Ge2Sb2Se5 (Cm) | GGA-PBE (remark: doubtful: the gap is so narrow that the bands may be crossed or inverted) | theoretical smallest direct gap 0.215 eV
gamma-GaSe (R3m) | DFT-LDA | theoretical smallest direct gap 0.745 eV [experiment: band gap 2.01 eV (295 K, photoluminescence peak)]
Li5S5Ta (C2/m) | MACE-MPA-0 (machine-learned potential) | shear modulus (Hill average) 24.03 GPa | Young's modulus (Hill average) 61.25 GPa | Poisson's ratio (Hill average) 0.274 | longitudinal speed of sound in a polycrystal 5.013 km/s | transverse speed of sound in a polycrystal 2.795 km/s | elastic Debye temperature 350.6 K
ordered CdSe0.5Te0.5 (P3m1), +3% biaxial strain in the (0001) plane, other dimensions held | PET-MAD-S 1.6 (machine-learned potential) (remark: without LO-TO splitting) | highest zone-center phonon frequency 157 cm⁻¹
BeCdSeTe (P3m1) | GGA-PBE (remark: without LO-TO splitting) | highest zone-center phonon frequency 487 cm⁻¹
Y2CoAgBi2 (R3m), -1% biaxial strain in the (0001) plane | MACE-MPA-0 (machine-learned potential) | volume 24.5 Å³ per atom
ordered In0.75Ga0.25N (Cc) | SevenNet-0 (machine-learned potential) | energy relative to the Cm order with 42% unlike pairs -5.454 meV/atom
MoTaW2 (P2/m), +1% uniaxial strain along [010] | SevenNet-0 (machine-learned potential) | volume 16.6 Å³ per atom
β-Li3O4P | PET-MAD-S 1.6 (machine-learned potential) | volume 9.6 Å³ per atom [experiment: volume 9.72 Å³/atom (diffraction)]
Sc2O3 (P6/mmm) | LAK | volume 15.2 Å³ per atom [experiment: Sc2O3 (Ia-3): volume 11.80 Å³/atom (diffraction)]
Ag2AuIn2 (Aea2) | r²SCAN | lattice constant a 7.485 Å | lattice constant b 5.825 Å | lattice constant c 9.797 Å | density 9.988 g/cm³ | mean distance to the nearest neighbour 2.786 Å | shortest distance from Ag to its first shell of neighbours 2.781 Å
CoF5Hg (P2_1/c) | PBE+U | volume 14.8 Å³ per atom
MoS2Se2V (P-6m2) | PBE+D3(BJ) | lattice constant a 3.217 Å | lattice constant c 12.02 Å | density 5.685 g/cm³ | mean distance to the nearest neighbour 2.438 Å
AsLi3 (P6/mmm) | GW (G0W0 from PBE) | theoretical band gap 1.85 eV
Hf2TiO6 (I4/mmm), at 16 GPa | WC | theoretical smallest direct gap 1.510 eV
Al2GaInO6 (R3), +1% uniaxial strain along [0001] | r²SCAN | energy relative to the unstrained cell 0.942 meV/atom | uniaxial stress, positive in tension 3.093 GPa
GaIn3Se3Te (P3m1), at 0.5 GPa | PET-OMat-S+D3(BJ) (machine-learned potential) | volume 29.1 Å³ per atom
LaLuO3 (P3m1), -0.8% biaxial strain in the (0001) plane | SCAN | volume 14.2 Å³ per atom
ordered Ge1.5Si1.5N4 (Pm), +3% biaxial strain in the (100) plane | GGA-PBE | longest distance from Ge to its first shell of neighbours 1.902 Å | strain normal to the (100) plane -2.408 %
AsB2In2N3 (Cm) | GGA-PBE | volume 13.0 Å³ per atom
CsCl-type MgPd (Pm-3m) | GGA-PBE | formation energy -0.73 eV per atom
AsBrW (P-6m2), at 3 GPa | PBE+D3(BJ) | lattice constant a 3.097 Å | lattice constant c 13.25 Å | density 10.21 g/cm³ | mean distance to the nearest neighbour 2.615 Å | shortest distance from As to its first shell of neighbours 2.589 Å | longest distance from As to its first shell of neighbours 2.589 Å
EuO (Fm-3m), -1% uniaxial strain along [111] | GGA-PBE | volume 16.1 Å³ per atom [experiment: unstrained EuO (Fm-3m): volume 17.01 Å³/atom (diffraction)]
Co3Ni2Ru5 (Cmmm) | MACE-MPA-0 (machine-learned potential) | formation energy 0.18 eV per atom
Ti2W5 (Fmmm), +2% uniaxial strain along [100] | LAK | density of states within about 0.2 eV of the Fermi level 0.757 states/eV per atom
Cd2PtZn (P4/mmm), +1% uniaxial strain along [001] | DFT-LDA | density of states within about 0.2 eV of the Fermi level 0.337 states/eV per atom | mean Fermi velocity 9.708 10⁵ m/s | uniaxial stress, positive in tension 0.315 GPa
HfO9Sn2Sr3 (P4/mmm) | GGA-PBEsol | theoretical smallest direct gap 1.931 eV
tetragonal O2Zr | GGA-PBEsol | mean electron effective mass 0.76 electron masses
beta-N4Sn3 | PET-OMAD-S (machine-learned potential) | elastic constant C11 151.2 GPa | elastic constant C12 109.3 GPa | elastic constant C13 68.62 GPa | elastic constant C33 238.1 GPa | elastic constant C44 -15.90 GPa
SnSiP2 (P3m1) | GGA-PBE | volume 28.2 Å³ per atom
ordered In0.625Al0.375N (Cmm2) | GGA-PBEsol | theoretical band gap 0.63 eV
AuGa3 (Amm2), +3% shear strain between [010] and [100] | MACE-MPA-0 (machine-learned potential) | energy relative to the unstrained cell 0.363 meV/atom | shear stress 0.203 GPa